stannite-type CuMn2InSe4: calculated and measured properties

### Lattice constant a
| source | value | notes |
|---|---|---|
| lab | 5.811 Å | powder X-ray diffraction |
| DFT (r2SCAN) | 5.814 Å | calculated |
| hybrid DFT (HSE06) | 5.865 Å | calculated |

### Lattice constant c
| source | value | notes |
|---|---|---|
| lab | 11.574 Å | powder X-ray diffraction |
| DFT (r2SCAN) | 11.68 Å | calculated |
| hybrid DFT (HSE06) | 11.78 Å | calculated |